crystal; space group; case; experiment; theory; remark; result
AgRhGeS4; Imma, #74; fixed AgRhSnS4 cell; -; PBE0-1/3; -; theoretical Eg 2.59 eV
ordered Ga0.5Al0.5BAs2; Amm2, #38; -; -; DFT-PBEsol; without LO-TO splitting; highest Γ-point phonon frequency 605 cm⁻¹
ruthenium copper bismuth oxide RuCuBi2O6; R3, #146; -; -; PET-OMat-S (machine-learned potential); "not the ground state; without LO-TO splitting"; highest Γ-point phonon frequency 575 cm⁻¹
ordered Hf0.5Zr0.5AuAl; Amm2, #38; -; -; DFT-PBEsol; doubtful: it relaxed to a cell whose proportions differ from the given one's by over 8%; theoretical Eg 0.00 eV
Lu7InO12; Pm; -; -; SevenNet-0 (machine-learned potential); -; E_f -3.32 eV/atom
alpha-MoTe2; -; -; volume = 24.96 Å³/atom (diffraction); rev-vdW-DF2; -; volume per atom 25.4 A^3/atom
Ag2CdSnSTe3; Cm; -; -; DFT (r2SCAN); -; avg. distance from Ag to its 4 NNs 2.729 Å
CuAl6; C2/m; -; -; MACE-MPA-0 (machine-learned potential); -; volume per atom 15.7 A^3/atom
Ba4GeP; P4/mmm, #123; -; -; DFT-PBEsol; -; E_f -0.68 eV/atom
In3Al3P5Bi; P3m1, #156; -; -; DFT (r2SCAN); -; near-Fermi-level density of states (DOS, window half-width ≈ 0.4 eV) 0.131 states/eV per atom
barium aluminum oxide Ba3AlO; Pm-3m, #221; -; -; SevenNet-0 (machine-learned potential); -; "Hill shear modulus 14.15 GPa; Hill-averaged Young's modulus 37.60 GPa; C11 55.64 GPa; C12 26.85 GPa; C44 14.00 GPa; ν (Hill average) 0.328"
K2HOCl; P21/m, #11; -; -; DFT (r2SCAN); -; "mean electronic dielectric constant ε∞ 2.276; long-wavelength index of refraction (isotropic average) 1.509"
K4AuI2Cl; P2/m, #10; -; -; DFT (r2SCAN); -; "lowest q = 0 optical phonon frequency ν_opt (minus sign if imaginary) 29.94 cm⁻¹; mean electronic dielectric constant ε∞ 2.880; long-wavelength index of refraction (isotropic average) 1.697"
YZr2Ni; P4mm; -; -; MACE-MPA-0 (machine-learned potential); without LO-TO splitting; highest Γ-point phonon frequency 181 cm⁻¹
Ta6Ge2P; P-62m, #189; -; -; r2SCAN-L; -; near-Fermi-level density of states (DOS, window half-width ≈ 0.2 eV) 0.843 states/eV per atom
ordered Hf0.5Ti0.5Te2; P2/m, #10; under an applied pressure of 3 GPa; -; DFT (LDA); -; near-Fermi-level density of states (DOS, window half-width ≈ 0.2 eV) 0.394 states/eV per atom